First-principles data

As3 B2 Ga2 N1 (Amm2, No. 38)
functional: PBEsol
remark: without LO-TO splitting
highest-frequency Γ mode without LO–TO splitting: 678 cm⁻¹

Pd3 V2 (I4/mmm, No. 139)
functional: PET-MAD-S 1.6 (machine-learned potential)
formation energy from the elements: -0.2 eV atom⁻¹

TaNbPd4 (Cmmm), +2% biaxial strain in the (001) plane, other dimensions held
functional: r2SCAN
remark: doubtful
energy difference ΔE with respect to the unstrained lattice: 19.09 meV per atom

Au4 In1 Sb3 (Cmmm, No. 65), +1.5% biaxial strain in the (010) plane
functional: r2SCAN
unit-cell edge length a: 8.189 Å
unit-cell edge length b: 11.27 Å
cell parameter along the c axis: 4.083 Å
crystallographic density Dx: 11.18 g/cc
average nearest-neighbor distance: 2.816 Å
min. Au–1NN distance: 2.815 Å

As1 P1 Sb2 Ta4 (P-3m1, No. 164)
functional: r2SCAN
crystallographic density Dx: 11.50 g/cc
average nearest-neighbor distance: 2.601 Å
unit-cell edge length a: 3.856 Å
cell parameter along the c axis: 12.04 Å
avg. 1NN shell distance (Ta site): 2.632 Å

Sr2RhCdN (P4/mmm), +2% uniaxial strain along [001], other dimensions held
functional: revTPSS
calculated electronic band gap: 0.0 eV

SeO3 (Cmcm), at 2 GPa
functional: LDA
remark: doubtful: it relaxed to a cell whose proportions differ from the given one's by over 8%
average volume per atom: 14 Å³ per atom
expt.: SeO3 (P-421c) at ambient pressure: volume 15.32 Å³/atom (diffraction)

As2 Au2 Ba1 Pb1 (P-3m1, No. 164), +1.6% biaxial strain in the (11-20) plane
functional: HSE06
calculated electronic band gap: 0.0 eV